Computed values

Calculations on Mg2Zn2SnGeO8 [C2/m] with MACE-MPA-0+D3(BJ) (machine-learned potential) yield an E_f of -2.14 eV per atom.
Experimentally, As2Se3 (P21/c) has a formation enthalpy of -85.9 kJ/mol (at 298 K, by fluorine combustion calorimetry). With rev-vdW-DF2, we obtain for As₂Se₃ (arsenic selenide) [C2/m, #12] an E_f of -0.13 eV per atom.
With PBEsol, we obtain for Pd₂Ta₃Zn [P4mm, #99] an E_f of -0.26 eV per atom.
With r²SCAN, we obtain for BrKO₆Pd [P312, #149] an E_f of -0.32 eV per atom.
With HSE06, we obtain for MgAu2Ga [P4/mmm] an E_f of -0.36 eV per atom.
With LDA, we obtain for Au₃BGa₂ [Pmm2, #25] (remark: doubtful: it includes the strain energy of another functional's geometry) an E_f of 0.18 eV per atom.
With r²SCAN, we obtain for MoN₆W₅ [P6̄m2, #187] an E_f of -0.21 eV per atom.
Calculations on GaRh₃ [I4/mmm, #139] with r²SCAN yield an E_f of -0.35 eV per atom.
Calculations on BaSrLa2Au4Sn4 [C2/m] with optB86b-vdW (remark: doubtful: it includes the strain energy of another functional's geometry) yield an E_f of -0.81 eV per atom.
With AM05, we obtain for AuCuSn [I4mm, #107] an E_f of -0.05 eV per atom.
Calculations on RuTa₃W₄ [Pmm2, #25] with HSE06 (remark: doubtful: it includes the strain energy of another functional's geometry) yield an E_f of 0.07 eV per atom.
Calculations on Hf3P4 [I-43d] with MS1 yield an E_f of -0.98 eV per atom.
Calculations on GeHf₂Nb₂Si [P4mm, #99] with LDA yield an E_f of -0.39 eV per atom.
Calculations on HfOSTi [R3m, #160] with MACE-MPA-0 (machine-learned potential) yield an E_f of -1.87 eV per atom.
With PBEsol, we obtain for WCo3AlCu [I4/mmm] an E_f of -0.12 eV per atom.
Calculations on Mn₅S₄Se [Cm, #8] with SevenNet-0 (machine-learned potential) (remark: not the ground state) yield an E_f of -0.49 eV per atom.